Simulation summary

compound; symmetry; case; method; remark; theoretical VBM–CBM gap [eV]; lab value
orthorhombic GeSi2O6; #21; (100) biaxial strain, ε = +3.6%; PBEsol; -; 4.08; -
hexagonal TiSiC2; #186; -; HSEsol; -; 1.63; -
tetragonal BaMgF4 (barium magnesium fluoride); #123; -; HSE06@PBE; -; 7.11; BaMgF4 (Cmc21): optical gap = 9.5 eV (absorption onset from transmission and excitation spectra)
orthorhombic intermetallic WMo; #65; shear strain of +3% between the [100] and [001] directions; rev-vdW-DF2; -; 0.00; -
monoclinic Sb2Cl3Br3; #6; constrained to the Ru2Cl3Br3 lattice; HSE03; -; 0.82; -
rock-salt zirconium nitride; -; (001) biaxial strain, ε = +3%; RPBE; -; 0.00; unstrained ZrN (Fm-3m): band gap = 0 eV (a metal, no gap)
zinc-blende ZnS; #216; (001) biaxial strain, ε = -1.5%; HSE06@PBE; -; 3.20; unstrained ZnS (β, zincblende, F-43m): band gap = 3.84 eV
cubic lead titanate; -; at a pressure of 12 GPa; HSE06; -; 2.59; -
monoclinic AlB4N4P; #8; -; rev-vdW-DF2; -; 0.53; -
A15 AuNb3; -; -2% [111] uniaxial strain; r²SCAN; -; 0.00; unstrained AuNb3 (A15, Pm-3n): band gap = 0 eV (a metal, no gap)
monoclinic thallium titanium selenide (TlTi5Se8); #12; -; GFN1-xTB (tight binding); doubtful: it relaxed to a cell whose proportions differ from the given one's by over 8%; 0.00; -
monoclinic Si5C4Ge; #8; uniaxially strained by +1% along [100], zero transverse strain; PBEsol; -; 0.00; -
zinc-blende mercury selenide; -; constrained to the CdSe lattice; PBEsol; -; 0.00; unstrained HgSe (F-43m): band gap = 0.0 eV (zero-gap material)
tetragonal intermetallic Na4AgTl3; #115; -; WC; -; 0.00; -
AlCu; P-6m2; +2.4% biaxial strain in the (0001) plane; PBEsol+D3(BJ)-ATM; -; 0.00; unstrained AlCu (C2/m): band gap = 0 eV (metallic, no gap)
alpha-quartz-type FePO4; P3121; -; PBE0; not the ground state; 4.77; -
orthorhombic intermetallic Ti3W4; #69; uniaxially strained by +1.6% along [001], zero transverse strain; PBEsol; -; 0.00; -
tetragonal intermetallic TaMo; #141; -; TPSS; -; 0.00; -
GeSb2Te4; R3m; +1.5% uniaxial strain along [1-100]; vdW-DF-C09; doubtful: the gap is so narrow that the bands may be crossed or inverted; 0.14; -
HfZrO4; Cmmm; -; HSE06@PBE; -; 5.61; -
monoclinic titanium tin platinum selenide (TiSn2PtSe8); #12; -; WC; -; 0.00; -
orthorhombic barium lead tin oxide (BaPbSn2O6); #38; (001) biaxial strain, ε = +1.6%; HSE06@PBE; -; 1.97; -
orthorhombic gold indium fluoride (AuInF4); #65; -; PBE+D3(BJ); -; 0.00; -
monoclinic SnGeSi2O8; #6; -; PBE; -; 2.06; -